Simulation summary

Compound, Space group, Case, expt., Method, Remark, Result
SiSn, C2/c, -1% biaxial strain in the (001) plane, -, GFN1-xTB (tight binding), -, ΔE vs. the undeformed cell 1.511 meV atom⁻¹; half-trace of the in-plane stress tensor (compression negative) -0.891 GPa
AlB₂, P6/mmm, +2.25% biaxial strain in the (10-10) plane, "unstrained AlB2 (hexagonal AlB2-type, P6/mmm): highest zone-centre phonon 980 cm⁻¹ (Raman scattering)", PET-OMAD-S (machine-learned potential), without LO-TO splitting, highest Γ-point phonon frequency 946 cm-1
hollandite-type RbRu₄O₈, -, +3.6% biaxial strain in the (001) plane, -, DFT-PBEsol, -, density of states within about 0.4 eV of the Fermi energy 0.751 states/eV per atom; ΔE vs. the undeformed cell 19.13 meV atom⁻¹; half-trace of the in-plane stress tensor (compression negative) 7.149 GPa
K₂SeO, P6₃mc, -, -, DFT (LDA), -, ΔEf -1.1 eV per atom
ZrTi₅N₆, C2/m, -1.2% uniaxial strain along [010], -, DFT-PBEsol, -, theoretical band gap Eg 0.0 eV
In₄TeSe₂S, P3m1, -, -, PET-OMat-S+D3(BJ) (machine-learned potential), -, bulk modulus 28 GPa
Ti4AgCu3, Amm2, -, -, DFT-PBE, -, density of states within about 0.2 eV of the Fermi energy 0.633 states/eV per atom
Cu₃PbO₄, Cm, -, -, DFT (LDA), doubtful: it includes the strain energy of another functional's geometry, ΔEf -0.8 eV per atom
antiperovskite Sc₃SnC, -, -, -, WC, -, V/N 18 A^3/atom
MgCr₂O₄, Fd3̄m, -, "ordered moment 2.63 μB (for Cr, 4.2 K)", DFT-PBE, not the ground state, highest spin magnetic moment among all atomic sites 2.822 Bohr magnetons
HfOs₂ Laves phase, -, -, "a = 5.184, c = 8.468 Å (C14)", DFT-r2SCAN, -, lattice constant a 5.176 Å; c 8.538 Å; mass density 18.74 g cm⁻³; nearest-neighbor distance averaged over all atoms 2.694 Å; min. Hf–1NN distance 3.023 Å; d_max from Hf to its first coordination shell 3.202 Å
tetrataenite (NiFe), -, started as Cmmm, -, DFT-r2SCAN, doubtful: it includes the strain energy of another functional's geometry, ΔEf -0.1 eV per atom
HfGeO₄, P4̄m2, -, -, SevenNet-l3i5 (machine-learned potential), -, wavenumber of the lowest-lying optical phonon at the Brillouin zone centre (negative if imaginary) -76.11 cm-1
trigonal Te, P3121, -, "C44 30.94 GPa (trigonal, single crystal, 298 K), Poisson's ratio 0.33 (hexagonal), longitudinal speed of sound 2610 m/s (hexagonal, 293 K), transverse speed of sound 1.41 km/s (polycrystal, 98% dense, ultrasonic pulse-echo), Debye temperature 153 K (low temperature limit)", PBEsol+D3, doubtful, c44 61.29 GPa; VRH Poisson's ratio 0.238; vL (polycrystal) 3.632 km s⁻¹; S-wave velocity of the polycrystalline material 2.128 km s⁻¹; Debye temperature (elastic) 222.1 K
TaW, Cmmm, -, -, rev-vdW-DF2, -, V/N 17 A^3/atom
Ru₂AsSe, Pmm2, -, -, DFT (LDA), -, density of states within about 0.2 eV of the Fermi energy 0.569 states/eV per atom; mean Fermi velocity ⟨vF⟩ 3.325 10⁵ m/s
PdSi, Pm3̄m, -, PdSi (Pnma): volume 14.51 Å³/atom (diffraction), PET-OMat-S (machine-learned potential), -, V/N 14 A^3/atom
Al₂GeO₅, Pnma, -, -, MACE-MPA-0+D3(BJ) (machine-learned potential), -, bulk modulus 149 GPa
TaN, P63mc, -, -, DFT-PBEsol, -, density of states within about 0.2 eV of the Fermi energy 0.210 states/eV per atom; mean Fermi velocity ⟨vF⟩ 3.202 10⁵ m/s
PtAgCuAl, Pmmm, +2% biaxial strain in the (001) plane, -, DFT-PBEsol, doubtful, half-trace of the in-plane stress tensor (compression negative) 4.109 GPa
MnRhB₂P₂, Pm, -, -, PET-OMat-S (machine-learned potential), -, bulk modulus 190 GPa
Ga4PN3, P-43m, -, -, r2SCAN+SOC, -, empirical-model Hv 13.45 GPa; vL (polycrystal) 7.052 km s⁻¹; S-wave velocity of the polycrystalline material 4.036 km s⁻¹; Debye temperature (elastic) 562.6 K
δ-NiIn, -, -, NiIn (P6/mmm): formation enthalpy -0.245 eV per atom (at 298 K), DFT-PBE, -, ΔEf -0.1 eV per atom
Ba2SrCaTi4O12, I4/mmm, "+2% biaxial strain in the (110) plane, other dimensions held", -, DFT (LDA), -, half-trace of the in-plane stress tensor (compression negative) 8.372 GPa
Sn₄Se₃S₅, Cm, -, -, r2SCAN+rVV10, -, reciprocal of the direction-averaged inverse hole effective mass 0.618 m_e
K₄CdP₂, R3̄m, -, "highest zone-centre phonon 355 cm⁻¹ (powder, far-infrared absorption)", DFT (LDA), without LO-TO splitting, highest Γ-point phonon frequency 355 cm-1
WMoSe3Te, P3m1, -0.75% uniaxial strain along [1-100], -, PBE+D3(BJ), -, mean ε_trans 0.132 %
Ni₃Cu₂Al₅, P4/mmm, -1.5% uniaxial strain along [110], -, DFT-PBEsol, doubtful, ΔE vs. the undeformed cell 1.603 meV atom⁻¹
tetragonal SrTiO₃, I4/mcm, -, -, rigid-ion Morse (force field), doubtful: this method may have relaxed the cell to another structure than the given one, wavenumber of the lowest-lying optical phonon at the Brillouin zone centre (negative if imaginary) 169.3 cm-1
zinc-blende HgSe, F-43m, "+1.5% biaxial strain in the (001) plane, other dimensions held", -, DFT-r2SCAN, -, ΔE vs. the undeformed cell 4.148 meV atom⁻¹; half-trace of the in-plane stress tensor (compression negative) 1.457 GPa
WSSe, -, "free-standing 2D crystal, +2% biaxial strain in its plane", -, HSE03, doubtful, ionisation energy 5.3 eV
YRh3C, Pm-3m, "+3% uniaxial strain along [111], other dimensions held", -, DFT-PBEsol, -, ΔE vs. the undeformed cell 12.26 meV atom⁻¹; uniaxial stress (tension positive) 9.230 GPa